rocksalt titanium(IV) carbide in Fm-3m, #225, Hf on the Ti site, sublattice concentration 1/16; PBE; density of electronic states g(E) within roughly 0.4 eV on either side of the Fermi level: 0.154 states/eV per atom
TaWSi2C4 in P3m1, #156, P on the C site (next to 3 Si and 1 Ta), sublattice concentration 1/16; r2SCAN; density of electronic states g(E) within roughly 0.4 eV on either side of the Fermi level: 0.290 states/eV per atom
ScTaB4 in Pmmm, neutral B vacancy (site 2 of 2), 24-atom cell; optB88-vdW; density of electronic states g(E) within roughly 0.4 eV on either side of the Fermi level: 0.212 states/eV per atom
CoAu in P4/mmm, #123; PBEsol; density of electronic states g(E) within roughly 0.4 eV on either side of the Fermi level: 1.294 states/eV per atom; spin polarisation of the electronic states near the Fermi level: -77.54 %; maximum site-projected spin moment: 1.708 μB; mixing enthalpy (reference states: Au and Co, both in space group Fm-3m): 249.7 meV per atom
Nb2CN in R-3m, neutral Nb vacancy, 28-atom cell; PBEsol; density of electronic states g(E) within roughly 0.4 eV on either side of the Fermi level: 0.338 states/eV per atom
C15 Au2Bi, neutral vacant Bi site, simulation box of 24 atoms; PBEsol (remark: doubtful); density of electronic states g(E) within roughly 0.4 eV on either side of the Fermi level: 0.317 states/eV per atom
NbSiC2 in P3m1, #156, Sc on the Nb site (site 2 of 2), sublattice concentration 1/8; PBE; density of electronic states g(E) within roughly 0.4 eV on either side of the Fermi level: 0.327 states/eV per atom
ordered Hf0.5Zr0.5N in C2/m, #12, C on the N site (next to 3 Hf and 3 Zr), doped with 12.5% carbon; r2SCAN+SOC; density of electronic states g(E) within roughly 0.4 eV on either side of the Fermi level: 0.277 states/eV per atom
VSSe in P3m1, #156, Br on the Se site (site 3 of 4), doped with 8.33% bromine; PBE+D3(BJ); density of electronic states g(E) within roughly 0.4 eV on either side of the Fermi level: 0.523 states/eV per atom; spin polarisation of the electronic states near the Fermi level: -20.70 %; net spin magnetisation per cell: 8.712 μB; maximum site-projected spin moment: 0.794 μB
cubic Laves phase SrPd2 in Fd-3m; WC; density of electronic states g(E) within roughly 0.4 eV on either side of the Fermi level: 0.432 states/eV per atom
CoNiSi4 in P4/mmm, neutral Si-on-Ni antisite, 24-atom cell; PBEsol; density of electronic states g(E) within roughly 0.4 eV on either side of the Fermi level: 0.246 states/eV per atom
1T-titanium disulphide, neutral vacant S site, simulation box of 27 atoms; PBE+D3(BJ) (remark: doubtful); density of electronic states g(E) within roughly 0.4 eV on either side of the Fermi level: 0.346 states/eV per atom
TaMoSe4, Nb on the Ta site in a sheet, doped with 25% niobium; revPBE (remark: doubtful); density of electronic states g(E) within roughly 0.4 eV on either side of the Fermi level: 0.513 states/eV per atom
TiMo3N2 in Imm2, #44, In on the Mo site (site 3 of 3), doped with 16.7% indium; WC; density of electronic states g(E) within roughly 0.4 eV on either side of the Fermi level: 0.579 states/eV per atom
In2Ga4PSb5 in Pm, #6, neutral vacant Ga site (site 4 of 4), simulation box of 24 atoms; PBE; density of electronic states g(E) within roughly 0.4 eV on either side of the Fermi level: 0.334 states/eV per atom
Co3Ag3Cu3In2Pd in P3m1; MS2; density of electronic states g(E) within roughly 0.4 eV on either side of the Fermi level: 0.461 states/eV per atom; spin polarisation of the electronic states near the Fermi level: -28.20 %; maximum site-projected spin moment: 1.844 μB
Ir2ZnSi2 in P-3m1, #164, Ge on the Si site, doped with 25% germanium; r2SCAN+rVV10; density of electronic states g(E) within roughly 0.4 eV on either side of the Fermi level: 0.313 states/eV per atom
half-Heusler NiMnSb; PBE; density of electronic states g(E) within roughly 0.4 eV on either side of the Fermi level: 0.297 states/eV per atom; spin polarisation of the electronic states near the Fermi level: 68.62 %; maximum site-projected spin moment: 3.687 μB [experiment: ordered moment 3.85 μB (for Mn, XMCD sum rules)]
WMoN in I-4m2, #119; r2SCAN; density of electronic states g(E) within roughly 0.4 eV on either side of the Fermi level: 0.585 states/eV per atom
Ta3W4 in R3, #146; PBE; density of electronic states g(E) within roughly 0.4 eV on either side of the Fermi level: 0.605 states/eV per atom
Ti4IrNi3Si4 in Pm, #6, neutral vacant Ni site (site 1 of 3), simulation box of 24 atoms; LDA; density of electronic states g(E) within roughly 0.4 eV on either side of the Fermi level: 0.696 states/eV per atom
Nb2WMoSe8 in Pmm2, #25, neutral vacant Nb site (site 1 of 2), simulation box of 24 atoms; r2SCAN+rVV10; density of electronic states g(E) within roughly 0.4 eV on either side of the Fermi level: 0.398 states/eV per atom
ordered Sn0.2Si0.1Ge0.7 in Cm, #8; rVV10; density of electronic states g(E) within roughly 0.4 eV on either side of the Fermi level: 0.062 states/eV per atom
Zr2VN3 in P-3m1, Sn substituting for Zr, 12.5% Sn; PBE (remark: doubtful); density of electronic states g(E) within roughly 0.4 eV on either side of the Fermi level: 0.489 states/eV per atom
FeCoNi in I4mm, #107, Zn on the Ni site, doped with 20% zinc; PBE; density of electronic states g(E) within roughly 0.4 eV on either side of the Fermi level: 1.060 states/eV per atom; spin polarisation of the electronic states near the Fermi level: -54.88 %; net spin magnetisation per cell: 22.73 μB; maximum site-projected spin moment: 2.567 μB
La2ScS3 in Immm; WC; density of electronic states g(E) within roughly 0.4 eV on either side of the Fermi level: 0.562 states/eV per atom
MoNi in P4/mmm, W substituting for Mo, under +1.6% of biaxial strain in the (001) plane, 25% W; PBEsol; density of electronic states g(E) within roughly 0.4 eV on either side of the Fermi level: 0.985 states/eV per atom
Hf4C3N in R-3m, #166, Cl on the C site (site 2 of 2), sublattice concentration 1/12; optB88-vdW; density of electronic states g(E) within roughly 0.4 eV on either side of the Fermi level: 0.235 states/eV per atom
ZrTi2N3 in P-3m1, #164, neutral Zr-on-Ti antisite, simulation box of 24 atoms; PBEsol; density of electronic states g(E) within roughly 0.4 eV on either side of the Fermi level: 0.357 states/eV per atom
Y2InCu in P4/mmm, #123, neutral Cu-on-In antisite, simulation box of 32 atoms; r2SCAN+SOC; density of electronic states g(E) within roughly 0.4 eV on either side of the Fermi level: 0.724 states/eV per atom
ordered Hf0.2Zr0.8N in C2/m, #12, O on the N site (site 2 of 3), sublattice concentration 1/15; PBEsol; density of electronic states g(E) within roughly 0.4 eV on either side of the Fermi level: 0.318 states/eV per atom
cubic Laves phase HfZn2, In on the Zn site, sublattice concentration 1/16; PBEsol; density of electronic states g(E) within roughly 0.4 eV on either side of the Fermi level: 0.868 states/eV per atom